DFT results

HSE06+D3(BJ) gives an atomically thin sheet of PVS₄ (C2/m, no. 12) (2 layers) (remark: doubtful) a calculated band gap E_g of 0.90 eV. r2SCAN predicts that W₄Mn₃Cr₅Ge₂Si₂ (Fmm2, no. 42) has a calculated band gap E_g of 0.00 eV. HSE06+D3(BJ) gives an atomically thin sheet of NbW₂Mo₂S₁₀ (Cm, no. 8) (1 layer) a calculated band gap E_g of 0.00 eV. HSEsol gives ScAuSn (P6₃mc, no. 186) a calculated band gap E_g of 0.00 eV. HISS predicts that the (100) facet of Fe₇Si (I4/mmm, no. 139) (9.8 Å film) has a calculated band gap E_g of 0.00 eV. HSE12s gives SnNi₂S₃ (P3̄m1, no. 164) (remark: doubtful: it relaxed to a cell whose proportions differ from the given one's by over 8%) a calculated band gap E_g of 2.05 eV. Experiment gives WTe2 (Pmn21) a band gap of 0.07 eV (nanostructure, 1 layer, micro-focus laser ARPES at 30-40 K). HSE06 predicts that a sheet of WTe2 (P-6m2) (1 layer) has a calculated band gap E_g of 1.46 eV. HSE06 predicts that an atomically thin sheet of ScAlCl₆ (R3, no. 146) (1 layer) has a calculated band gap E_g of 5.39 eV.